First-principles data

formula, space group, functional, result, measured
zinc-blende BP, F-43m, r²SCAN, electronic permittivity 8.74, electronic permittivity = 8.6 (zincblende)
CrB-type YSi, -, optB86b-vdW, energy of formation -0.90 eV per atom, formation enthalpy = -135 kJ/mol (298 K)
CaTi2O4-type MgCr2O4, -, r2SCAN+rVV10, energy of formation -2.60 eV per atom, MgCr2O4 (Fd-3m): formation enthalpy = -1771.1 kJ/mol (298 K)
trigonal Cu3Mg(OH)6Cl2, P-3m1, rev-vdW-DF2, lattice constant a 6.255 Å; lattice constant c 5.746 Å, "a = 6.273, c = 5.747 Å (293 K, diffraction)"